Calculations on tetragonal BiGaNi2 (space group #129) with r2SCAN yield a bulk modulus B0 of 49 GPa.
Calculations on BaZr12Al2Ge (space group Cmcm) with r2SCAN yield a bulk modulus B0 of 59 GPa.
With r2SCAN, we obtain for trigonal Mg4CaBaN4 (space group #164) a bulk modulus B0 of 101 GPa.
Calculations on spinel Cd2SiO4 with r²SCAN+rVV10 yield a bulk modulus B0 of 181 GPa. As measured, Cd2SiO4 (Fddd) has a bulk modulus of 119.5 GPa (by diffraction, on a single crystal).
With r2SCAN, we obtain for monoclinic SnMgBa2Te4 (space group #10) a bulk modulus B0 of 37 GPa.
With PBEsol, we obtain for monoclinic Ga3Fe3Ba (space group #11) a bulk modulus B0 of 70 GPa.
With r2SCAN, we obtain for Pd15CuBeBi7 (space group P1) a bulk modulus B0 of 113 GPa.
Calculations on In7AlAs8 (space group C2) with r²SCAN+rVV10 yield a bulk modulus B0 of 62 GPa.
Calculations on orthorhombic Hf3N4 (space group #62) with r2SCAN yield a bulk modulus B0 of 219 GPa. When Hf3N4 (I-43d) is measured, the bulk modulus is 227 GPa (powder, compression measurements).
Calculations on monoclinic VTiO4 (space group #11) with r²SCAN+rVV10 yield a bulk modulus B0 of 185 GPa.
Calculations on monoclinic GaCo2Sb (space group #12) with r2SCAN yield a bulk modulus B0 of 147 GPa.
With r2SCAN, we obtain for rhombohedral Ti7C6N (space group #148) a bulk modulus B0 of 270 GPa.
Calculations on rhombohedral AgPtRe (space group #166) with r2SCAN yield a bulk modulus B0 of 212 GPa.
With r2SCAN, we obtain for Mg(OH)Br (space group P3m1) a bulk modulus B0 of 42 GPa.
Calculations on rhombohedral Y2Te3 (space group #166) with r²SCAN+D4 yield a bulk modulus B0 of 24 GPa.
With PBEsol, we obtain for monoclinic NiCa6Ge5 (space group #11) a bulk modulus B0 of 48 GPa.